## Sb2S2Se (space group Immm, No. 71)
r2SCAN0 results
remark: doubtful
calculated smallest direct gap: 0.920 eV
experiment: Sb2S2Se (alloy, Pnma): band gap = 1.42 eV (film, optical transmission)

## CsLi3S2 (space group P-4m2, No. 115)
r²SCAN results
calculated smallest direct gap: 2.863 eV

## distrontium divanadate (space group Cmcm, No. 63)
SCAN results
calculated smallest direct gap: 1.460 eV
experiment: Sr2V2O7 (P-1): band gap = 2.97 eV (powder, UV-visible absorption edge)

## pyrite platinum dinitride, -1.5% equibiaxial strain in (111)
r2SCAN+rVV10 results
calculated smallest direct gap: 1.876 eV

## CeNF (space group R-3m, No. 166), same cell size and shape as ThNF
r2SCAN+D3(BJ) results
calculated smallest direct gap: 1.125 eV

## Hg3Zn2Te5 (space group Cm, No. 8)
AM05 results
calculated smallest direct gap: 0.285 eV

## BaLa2Nb2O9 (space group I4/mmm, No. 139), under uniaxial strain of +1% in the [100] direction, other dimensions fixed
HSE06 results
calculated smallest direct gap: 3.210 eV
strain energy per atom: 1.194 meV atom⁻¹
uniaxial tensile stress (negative in compression): 3.075 GPa

## Mg4CdHgTe6 (space group P1, No. 1)
HSE06 results
calculated smallest direct gap: 2.269 eV
directional harmonic mean hole mass ⟨1/mh*⟩⁻¹: 0.352 m_e

## SrBiO3 (space group P21/c, No. 14)
GGA-PBEsol results
calculated smallest direct gap: 1.060 eV

## cadmium germanium nitride (space group I-42d, No. 122)
vdW-DF-C09 results
calculated smallest direct gap: 0.704 eV

## orthorhombic perovskite strontium zirconium trioxide (space group Pnma, No. 62), under uniaxial strain of +2.4% in the [100] direction
GLLB-SC results
calculated smallest direct gap: 6.897 eV

## Cd7ZnSeTe7 (space group R3m, No. 160)
HSE06 results
calculated smallest direct gap: 1.252 eV

## InGaS2 (space group P3m1, No. 156)
r²SCAN results
calculated smallest direct gap: 1.556 eV

## carbonyl sulphide (space group R3m, No. 160), at 4.5 gigapascals
rev-vdW-DF2 results
calculated smallest direct gap: 4.045 eV

## In3AlP3As (space group Cm), -1.2% biaxial strain in the (010) plane
HSE06@PBE results
calculated smallest direct gap: 1.651 eV

## C6H18Cl4P2Si (space group P21/c, No. 14)
RS-DDH results
calculated smallest direct gap: 7.179 eV

## Rb4HfSe4 (space group I-42m, No. 121), +2.25% biaxial strain parallel to (001), zero out-of-plane strain
HSE06 results
calculated smallest direct gap: 3.012 eV
strain energy per atom: 3.611 meV atom⁻¹
average in-plane stress (tensile positive): 0.492 GPa

## Ga4Al4Se7S (space group P3m1), at 1.5 GPa
LDA results
calculated smallest direct gap: 1.031 eV

## Cd4GeSiO8 (space group P2/m, No. 10)
HSE06 results
calculated smallest direct gap: 2.432 eV
directional harmonic mean hole mass ⟨1/mh*⟩⁻¹: 2.106 m_e

## Ba2C3 (space group Pnnm, No. 58)
DD-PBE0 results
calculated smallest direct gap: 1.740 eV

## CH3N3O2Se (space group P-1), +1.6% biaxial strain in the (010) plane, other dimensions held
rVV10 results
calculated smallest direct gap: 2.979 eV

## Si2H4O2SSe (space group Pc, No. 7)
HSE06+D3 results
calculated smallest direct gap: 4.492 eV
directional harmonic mean hole mass ⟨1/mh*⟩⁻¹: 2.700 m_e

## Ti4Rh4AsP3 (space group P-43m, No. 215)
HSE06 results
calculated smallest direct gap: 1.695 eV
median optical transition energy E_med: 4.645 eV

## TiSi2O6 (space group C2, No. 5)
GGA-PBEsol results
calculated smallest direct gap: 4.396 eV

## titanium(II) chloride (space group Fmm2, No. 42), +0.5% equibiaxial strain in (010)
DD-RSH-CAM results
calculated smallest direct gap: 1.511 eV

## ZnY2SnN4 (space group I-42m)
rVV10 results
calculated smallest direct gap: 1.281 eV

## SrAgSb (space group P-6m2, No. 187)
HSE06 results
calculated smallest direct gap: 0.805 eV

## C10H8BCl2N2 (space group P-1, No. 2), at 4 gigapascals
r2SCAN0 results
calculated smallest direct gap: 1.171 eV

## CsLi3Ta4S12 (space group Im-3, No. 204)
N12 results
calculated smallest direct gap: 0.226 eV

## CsB3S5 (space group P1), -3% uniaxial strain along [100]
HSE06 results
calculated smallest direct gap: 3.489 eV
strain energy per atom: 4.112 meV atom⁻¹
uniaxial tensile stress (negative in compression): -1.660 GPa

## NaScAs2O7 (space group C2)
GLLB-SC results
calculated smallest direct gap: 6.969 eV

## Pt3NiS8 (space group R-3m, No. 166), +2.4% biaxial strain parallel to (10-10), zero out-of-plane strain
OFR2 results
calculated smallest direct gap: 0.502 eV